DFT results

[SevenNet-l3i5 (machine-learned potential)] ordered Hf0.2Ti0.8N (R-3m, rhombohedral), under uniaxial strain of -1.5% in the [11-20] direction: ΔE vs. the undeformed cell = 2.328 meV per atom, uniaxial stress (tension positive) = -4.988 GPa
[PBEsol] TaV2WO8 (Cmm2, orthorhombic), with the lattice vectors of TaNb2WO8: net magnetization = 0.25 μ_B/atom
[r2SCAN+D3(BJ)] WSe3 (P4/ncc), -0.5% biaxial strain in the (001) plane: electron effective mass m* = 0.35 mₑ
[r²SCAN] VCr2O6 (Cmmm): density of states N(E) averaged over approximately E_F ± 0.4 eV = 0.282 states/eV per atom, degree of spin polarisation around E_F = 98.43 %, largest on-site spin moment = 2.435 Bohr magnetons
[PBE+D3(BJ)] 1T-VTe2 (P-3m1): net magnetization = 0.25 μ_B/atom
[PBE] MoPt2Si3 (Pmc2_1, orthorhombic), under uniaxial strain of -2.25% in the [001] direction: density of states N(E) averaged over approximately E_F ± 0.4 eV = 0.215 states/eV per atom, ΔE vs. the undeformed cell = 7.180 meV per atom, uniaxial stress (tension positive) = -7.032 GPa
[PBEsol0] C (Fd-3m): calculated E_g = 6.47 eV; vs experimental value: band gap = 5.45 eV (diamond)
[PET-OMat-S+D3(BJ) (machine-learned potential)] Hf3S5Se (P3m1, trigonal): mean atomic volume = 22.0 Å^3/atom
[PET-OMAD-S+D3(BJ) (machine-learned potential)] ScAl5N6 (R32, rhombohedral): enthalpy of formation = -1.54 eV/atom
[LDA] ordered NiGe0.25Si0.75 (R3, rhombohedral), under biaxial strain of -2.4% in the (0001) plane: density of states N(E) averaged over approximately E_F ± 0.2 eV = 0.386 states/eV per atom
[LDA] AgAl (R-3m, rhombohedral), ε_biax = +2.4% in the (0001) plane, all other strains zero: density of states N(E) averaged over approximately E_F ± 0.2 eV = 0.339 states/eV per atom, avg. Fermi velocity v_F = 10.47 10⁵ m/s, ΔE vs. the undeformed cell = 13.03 meV per atom, mean in-plane stress σ_∥ (positive = tensile) = 5.186 GPa
[PBEsol] ilmenite MgTiO3: mean atomic volume = 10.2 Å^3/atom; vs experimental value: volume = 10.25 Å³/atom (diffraction)
[PBE] wurtzite ZnTe, under biaxial strain of +1.6% in the (0001) plane: ε_⊥ (normal to the (0001) plane) = -0.781 %
[PBEsol] Pb2SeS (P-4m2), on the lattice of Hg2SeS: density of states N(E) averaged over approximately E_F ± 0.2 eV = 0.274 states/eV per atom, avg. Fermi velocity v_F = 4.748 10⁵ m/s
[TPSS] Mg2SnSiN4 (I-4, tetragonal), under biaxial strain of +2% in the (001) plane: hole effective mass (harmonic mean over directions) = 0.999 mₑ
[r²SCAN] rock-salt TiN: density of states N(E) averaged over approximately E_F ± 0.2 eV = 0.411 states/eV per atom, avg. Fermi velocity v_F = 7.255 10⁵ m/s
[PBEsol] YAu2 (I4/mmm, tetragonal), with the lattice vectors of ScAu2 (remark: without LO-TO splitting): ω_max(Γ) = 218 1/cm
[PBEsol] layered LiNiO2 (R-3m, rhombohedral), under biaxial strain of +0.8% in the (0001) plane: cell length a = 2.881 Å, lattice parameter c = 13.91 Å, calculated density = 4.865 g/cm^3, average nearest-neighbour interatomic distance = 1.991 Å, minimum distance from Ni to its nearest neighbors = 1.951 Å, d_max from Ni to its first coordination shell = 1.951 Å; vs experimental value: unstrained LiNiO2 (layered, R-3m): density = 4.8 g/cm³ (theoretical (crystallographic) density); unstrained LiNiO2 (rhombohedral, R-3m): a = 2.88, c = 14.2 Å (hexagonal axes)
[PBEsol] Sr2GeMnO6 (P-3m1, trigonal) (remark: not the ground state): hole effective mass (harmonic mean over directions) = 2.815 mₑ, largest on-site spin moment = 2.372 Bohr magnetons
[PBE+D3(BJ)] ordered MoS0.25Se1.75 (Pm, monoclinic): calculated direct band gap = 1.051 eV
[PBEsol] rock-salt LaS: mean atomic volume = 24.5 Å^3/atom; vs experimental value: volume = 24.24 Å³/atom (diffraction)
[PET-OMat-S (machine-learned potential)] Ir2TlPb2 (P-3m1, trigonal) (remark: without LO-TO splitting): ω_max(Γ) = 125 1/cm
[r²SCAN] Sr2TiVO6 (P4/mmm, tetragonal): mean atomic volume = 11.7 Å^3/atom
[PET-OMAD-S (machine-learned potential)] CdZn5Se6 (P3m1): enthalpy of formation = -0.64 eV/atom
[HSE06@PBE] LaBiAl2O6 (P-3m1): calculated E_g = 3.28 eV
[PET-OMat-S (machine-learned potential)] WZr7N8 (P-3m1, trigonal): enthalpy of formation = -1.29 eV/atom
[PBE0] Ba3ZnP2S (P4/mmm, tetragonal), at a pressure of 1.5 GPa: calculated E_g = 1.52 eV
[LDA] ordered SnS0.5Se0.5 (P2_1/m, monoclinic) (remark: doubtful): hole effective mass (harmonic mean over directions) = 0.412 mₑ
[PBE] ordered PbGe0.5Sn0.5 (P-6m2, hexagonal) (remark: doubtful: it includes the strain energy of another functional's geometry): enthalpy of formation = 0.23 eV/atom
[MACE-MPA-0 (machine-learned potential)] Sr2RuTaO6 (P4/mmm, tetragonal): bulk modulus K = 159 GPa
[PBE] Ta2NbN3 (Cm, monoclinic), under biaxial strain of +2% in the (001) plane: ΔE vs. the undeformed cell = 18.20 meV per atom, mean in-plane stress σ_∥ (positive = tensile) = 12.67 GPa
[HSE06+D3(BJ)] InGaS3 (P6_3/mmc, hexagonal): calculated E_g = 0.69 eV; vs experimental value: InGaS3 (P61): band gap = 2.73 eV (imaging spectroscopic ellipsometry)